Cu₂NiCo (P3m1, trigonal), -1% biaxial strain in the (0001) plane by DFT (LDA) => net spin moment 0.54 μB/atom
VFe₂ScO₆ (Cmc2₁, orthorhombic) by PBE+U => net spin moment 0.00 μB/atom
Fe₄MnTa (P6̄m2, hexagonal), on the lattice of VMnFe4 by DFT-PBEsol (remark: doubtful) => net spin moment 0.36 μB/atom
L10 PtFe (P4/mmm, tetragonal), at 20 GPa by DFT-PBE => net spin moment 1.57 μB/atom [measured: PtFe (P4/mmm) at ambient pressure: net moment 1.7 μB/atom]
Cu₂Ni₂Co (R3m, rhombohedral) by DFT (r2SCAN) => net spin moment 0.58 μB/atom
Li2Mn3RhO8 (R-3m) by PBE+U => net spin moment 0.71 μB/atom
NiCo₂FeB₂ (Fmm2, orthorhombic), -1% biaxial strain in the (100) plane by DFT-PBEsol => net spin moment 0.63 μB/atom
ordered ReS₁.₅Te₀.₅ (P3m1, trigonal) by PBE+D3(BJ) => net spin moment 0.07 μB/atom
FeRuBi₂O₆ (C2/m, monoclinic), at 4.5 GPa by r2SCAN+rVV10 => net spin moment 0.60 μB/atom
CaMn2PAs (P3m1), at 4 GPa by DFT (LDA) => net spin moment 0.10 μB/atom
Co₅MgO₆ (P3m1, trigonal), at 8 GPa by vdW-DF-C09 => net spin moment 1.14 μB/atom
Sr2Mn2O5 (P4/mmm), spins alternating (100) planes by DFT-PBE => net spin moment 0.00 μB/atom